Calculated properties

[PBEsol] rock-salt barium selenide, at a pressure of 4 GPa: computed bandgap = 1.60 eV [experimental value: BaSe (Fm-3m) at ambient pressure: band gap 3.58 eV]
[LDA] C49 zirconium disilicide: computed bandgap = 0.00 eV [experimental value: band gap 0 eV (metallic, no gap)]
[PBEsol] ordered In0.75Ga0.25N [No. 166]: computed bandgap = 0.32 eV
[HSE06@PBE] chalcopyrite NaPN2 [No. 122], biaxial ε_∥ = +3%, (001) plane: computed bandgap = 5.97 eV
[mBJ] YGaN2 [No. 156]: computed bandgap = 2.24 eV
[PBEsol+D3] ordered Ga0.5Al0.5N [No. 123], biaxial ε_∥ = -1.2%, (001) plane: computed bandgap = 1.07 eV
[PBEsol] HgZnP [F-43m]: computed bandgap = 0.00 eV
[r2SCAN] ordered Hf0.5Zr0.25Ti0.25N [No. 99]: computed bandgap = 0.00 eV